First-principles data

Calculations on KMnS2 [C2/m, monoclinic] with HSE06 hybrid DFT yield a calculated least direct gap of 2.31 eV.
Calculations on Mg8ZnSe9 [P3m1] with HSE06 hybrid DFT yield a calculated band gap of 2.62 eV.
Experimentally, MgF2 (P42/mnm) has a shear modulus of 53.9 GPa and a Young's modulus of 137 GPa. Calculations on MgF2 [P2/m, monoclinic] with r2SCAN+rVV10 yield a shear modulus of 35 GPa and a Young's modulus of 87 GPa.
In the lab, CsK2Sb (Fm-3m) shows an ionisation energy of 1.9 eV (film, photoemission threshold). In the lab, CsK2Sb (Fm-3m) shows an electron affinity of 1.1 eV. Calculations on a (111) slab of cubic CsK2Sb with band alignment in G0W0 (on r2SCAN's bands) yield an ionisation energy by G0W0 of 2.60 eV and an electron affinity by G0W0 of 0.37 eV.
With r2SCAN+U+rVV10, we obtain for Mn2Ti2F15 [P21, monoclinic] a volume of 14.8 Å³ per atom.
Calculations on BaHgTe2 [I4/mcm, tetragonal] with r2SCAN+rVV10 yield a density of 6.43 g/cm³, an energy above competing phases of 52 meV/atom and a cohesive energy of 3.07 eV/atom.
With r2SCAN meta-GGA, we obtain for NiBe16Si16As32 [P2, monoclinic] a density of 4.16 g/cm³, an energy above competing phases of 32 meV/atom and a cohesive energy of 3.84 eV/atom.
With r2SCAN+U, we obtain for CaNiFeO(PO4)2 [Pnma, orthorhombic] (remark: the magnetic order is undecided) a net moment of 0.29 μB per atom.
Calculations on a (010) slab of KV3Te3 [P-1, triclinic] with r2SCAN+rVV10 yield an ionization potential of 4.10 eV.
With r2SCAN meta-GGA, we obtain for LuNi3 [Pm-3m, cubic] a shear modulus of 74 GPa and a Young's modulus of 190 GPa.
Calculations on RbHf8Nb3N12 [P-6m2, hexagonal] with r2SCAN meta-GGA yield a net moment of 0.00 μB per atom.
Calculations on Mg7Be15In2Te24 [P1, triclinic] (carriers: both) with HSE06 without spin-orbit coupling, at 300 K yield a density-of-states mass of the electrons in HSE06 without spin-orbit coupling of 1.46 mₑ and a density-of-states mass of the holes in HSE06 without spin-orbit coupling of 0.74 mₑ.
With r2SCAN+rVV10, we obtain for Zn5In4As4Te5 [Imm2] a calculated band gap of 0.84 eV.
Experiment gives In0.5Al0.5P (alloy, F-43m) a smallest direct gap of 2.69 eV (film, 5 K). Experiment gives In0.5Al0.5P (zincblende random alloy, F-43m) a smallest direct gap of 2.6 eV (film, low-temperature optical absorption). With HSE06 hybrid DFT, we obtain for ordered In0.5Al0.5P [I-42d, tetragonal] a calculated least direct gap of 2.35 eV and a calculated band gap with spin-orbit coupling of 2.33 eV.
With r2SCAN meta-GGA, we obtain for LuSc3As4 [Pm-3m] a volume of 21.2 Å³ per atom.
Calculations on Sc(TeO3)(OH) [P21/m, monoclinic] with vdW-DF-cx yield a volume of 13.1 Å³ per atom.